Computed values

| formula | space group | system | theory | cell volume per atom [Å3/atom] | measured |
|---|---|---|---|---|---|
| tetragonal Li2SrGeSe4 | No. 121 | - | AM05 | 24.0 | - |
| monoclinic Sc3Au2Zn2Sn2 | No. 8 | - | vdW-DF3-opt2 | 19.5 | - |
| rhombohedral H4PbPCl3 | No. 146 | - | DFT-PBEsol | 19.9 | - |
| α-N | Pa-3 | at 8 GPa | SevenNet-l3i5+D3(BJ) (machine-learned potential) | 13.6 | - |
| tetragonal ZrCd2 | No. 141 | - | PET-OMat-S (machine-learned potential) | 21.8 | - |
| monoclinic Mg3Nb2S8 | No. 12 | - | DFT-PBEsol | 21.6 | - |
| hexagonal WNiP | No. 189 | -1.2% uniaxial strain along [0001] | DFT-HSE06 | 12.0 | - |
| cubic perovskite lanthanum aluminate | - | +1% biaxial strain in the (001) plane | DFT-PBEsol | 10.8 | unstrained LaAlO3 (Pm-3m): volume 11.08 Å³/atom (diffraction) |
| cubic calcium hydride | No. 225 | +0.5% biaxial strain in the (001) plane | DFT-HSE06 | 13.4 | unstrained CaH2 (Pnma): volume 11.98 Å³/atom (diffraction) |
| tetragonal Pt4NiCu3 | No. 123 | - | EAM (force field) | 12.7 | - |
| tetragonal Sr2MnGe2OS6 | No. 113 | spins ferromagnetic | DFT-PBEsol | 22.8 | Sr2MnGe2OS6 (P-421m): volume 23.42 Å³/atom (293 K, diffraction) |
| NaGaCr2O8 | C2/m | - | DFT-r2SCAN | 13.1 | - |
| HfNbSe2Te2 | P3m1 | - | rVV10 | 26.9 | - |
| cubic La3RuSi | No. 221 | - | SCAN | 30.6 | - |
| monoclinic C24H20O4 | No. 14 | - | rVV10 | 9.1 | volume 9.59 Å³/atom (270 K, diffraction) |
| InAl5PSb5 | P3m1 | - | PBEsol0 | 28.0 | - |
| hexagonal MgZrPd2 | No. 194 | - | DFT-PBEsol | 17.5 | - |
| monoclinic MgCdAgInS4 | No. 8 | - | WC | 23.7 | - |
| rhombohedral IrRu6 | No. 166 | - | SevenNet-l3i5 (machine-learned potential) | 14.0 | - |
| Rb3SbO4 | Imm2 | - | DFT-r2SCAN | 23.9 | - |
| monoclinic SnMo2Se4Te2 | No. 8 | - | rVV10 | 25.4 | - |
| tetragonal LaGeO2Br | No. 107 | - | revTPSS | 18.1 | - |
| ZnCd3S4 | Pm | - | DFT-PBEsol | 23.3 | - |
| rhombohedral BaRh2Sn | No. 166 | - | DFT-PBEsol | 24.6 | - |
| trigonal Pb2CdBr6 | No. 162 | -0.5% uniaxial strain along [11-20] | rev-vdW-DF2 | 33.5 | - |
| MoWRu2Ni4Si10 | C2 | - | DFT-r2SCAN | 14.2 | - |
| orthorhombic Nb3SnC | No. 63 | +3% biaxial strain in the (100) plane | PET-OMat-S (machine-learned potential) | 16.8 | - |
| Zr2C | P-3m1 | - | PET-MAD-S 1.6 (machine-learned potential) | 17.9 | - |
| RuNi2Ge4 | R-3m | - | GAM | 15.4 | - |
| hexagonal Pd2Al3 | No. 194 | - | MS0 | 16.8 | - |
| TiMo3Si8 | Pm | - | DFT-PBEsol | 14.1 | - |
| rhombohedral Cd2Zn5Te7 | No. 160 | - | DFT-r2SCAN | 30.4 | - |